Calculated properties

formula  symmetry  system  method  remark  result  experiment
gadolinium aluminate  R-3c  -  PBE  doubtful  hole mass (harmonic mean over directions) 0.957 m_e  -
Mo2S3Te  Imm2  -1.6% uniaxial strain along [100]  PBE+D3(BJ)  -  volume 19 Å³/atom  -
Sn2NiCu5  Pmm2  -  LAK  -  calculated band gap 0.0 eV  -
Zr3S5Te  -  isolated sheet  PBE  -  calculated smallest direct gap 1.244 eV  -
cubic silver oxide  -  -  LDA  -  elastic constant C11 104.2 GPa; elastic constant C12 103.4 GPa; elastic constant C44 -4.65 GPa  -
Pb7Si  P3m1  -  r2SCAN+D3(BJ)  -  density of states within about 0.2 eV of the Fermi level 0.308 states/eV per atom  -
orthorhombic-I hafnium oxide  -  -1.6% biaxial strain in the (001) plane  PBEsol  -  energy relative to the unstrained cell 8.651 meV/atom; mean in-plane stress, positive in tension -7.336 GPa  -
spinel tin nitride  Fd-3m  at 3 GPa  GLLB-SC  -  calculated band gap 1.6 eV  Sn3N4 (γ, spinel, Fd-3m) at ambient pressure: band gap = 1.55 eV
AlGa2P3  P63mc  -  PBEsol  -  hole mass (harmonic mean over directions) 0.293 m_e  -
CoAs  Pnma  -1.5% biaxial strain in the (001) plane  PW91  -  density of states within about 0.2 eV of the Fermi level 0.579 states/eV per atom; spin polarisation near the Fermi level 19.67 %; largest spin moment on one atom 0.287 μB  -
SnGa2MnO6  P-6m2  -  PBE  -  magnetic moment 0.4 μB/atom  -
β-Si3N4  P63/m  -0.75% uniaxial strain along [0001]  PET-OMat-S (machine-learned potential)  -  volume 11 Å³/atom  unstrained Si3N4 (P63/m): volume = 10.42 Å³/atom (diffraction)
W2Mo2Se7Te  Pm  -1.5% biaxial strain in the (100) plane  rev-vdW-DF2  -  lattice constant a 6.950 Å; lattice constant b 3.284 Å; lattice constant c 11.37 Å; density 8.237 g/cm³; mean distance to the nearest neighbour 2.547 Å; shortest distance from Te to its first shell of neighbours 2.706 Å  -
HgCdH2F2  Cmmm  -  vdW-DF-C09  doubtful: it includes the strain energy of another functional's geometry  formation energy -0.8 eV/atom  -
CsCrI3  P63/mmc  -  PBEsol  -  largest spin moment on one atom 3.612 μB  CsCrI3 (β, Pbcn): ordered moment = 3.16 μB (for Cr, 1.2 K, neutron diffraction)
NbTaNa2O6  Fm-3m  -  PBE  -  bulk modulus 188 GPa  -